Calculated properties

## BaCuSnO4 (#107), at 10 GPa
GGA-PBEsol results
unit cell dimension a: 3.751 Å
unit cell dimension c: 12.62 Å
mass per unit volume: 7.171 g cm⁻³
avg. NN distance r_NN: 2.068 Å
shortest O–neighbor distance in the first coordination shell: 1.876 Å
largest O–ligand distance in the first coordination shell: 2.103 Å

## tritin tetranitride (Sn3N4) (#159), +2.4% uniaxial strain along [1-100]
GGA-PBEsol results
unit cell dimension a: 9.250 Å
unit cell dimension c: 6.546 Å
mass per unit volume: 5.740 g cm⁻³
avg. NN distance r_NN: 2.034 Å
shortest Sn–neighbor distance in the first coordination shell: 2.027 Å
largest Sn–ligand distance in the first coordination shell: 2.070 Å
lab value: unstrained Sn3N4 (γ, spinel, Fd-3m): density = 7.42 g/cm³

## BaPbCuO3 (#44), at 2.5 GPa
GGA-PBEsol results
unit cell dimension a: 3.579 Å
b: 4.022 Å
unit cell dimension c: 12.96 Å
mass per unit volume: 8.117 g cm⁻³
avg. NN distance r_NN: 2.131 Å

## ScAu2 (I4/mmm)
GGA-PBEsol results
unit cell dimension a: 3.508 Å
unit cell dimension c: 8.691 Å
mass per unit volume: 13.63 g cm⁻³
avg. NN distance r_NN: 2.850 Å
lab value: a = 3.508, c = 8.725 Å (MoSi2 type)

## α-stannous sulfide, +1.2% biaxial strain in the (100) plane
rVV10 results
unit cell dimension a: 11.40 Å
b: 4.113 Å
unit cell dimension c: 4.488 Å
mass per unit volume: 4.757 g cm⁻³
avg. NN distance r_NN: 2.682 Å
shortest Sn–neighbor distance in the first coordination shell: 2.682 Å
lab value: SnS (Pnma): a = 11.4, b = 4.091, c = 4.21 Å (diffraction, on the paper's own axes); unstrained SnS (herzenbergite, Pnma): density = 5.22 g/cm³

## ScInN2 (#166), +1.6% uniaxial strain along [0001]
GGA-PBEsol results
unit cell dimension a: 3.242 Å
unit cell dimension c: 15.82 Å
mass per unit volume: 6.499 g cm⁻³
avg. NN distance r_NN: 2.270 Å
shortest Sc–neighbor distance in the first coordination shell: 2.251 Å
largest Sc–ligand distance in the first coordination shell: 2.251 Å

## gamma-TiH (P42/mmc)
LDA results
unit cell dimension a: 2.879 Å
unit cell dimension c: 4.545 Å
mass per unit volume: 4.309 g cm⁻³
avg. NN distance r_NN: 1.834 Å
shortest Ti–neighbor distance in the first coordination shell: 1.834 Å
largest Ti–ligand distance in the first coordination shell: 1.834 Å

## SrCaFe4O8 (#44)
PBE+U results
unit cell dimension a: 8.114 Å
b: 9.402 Å
unit cell dimension c: 5.258 Å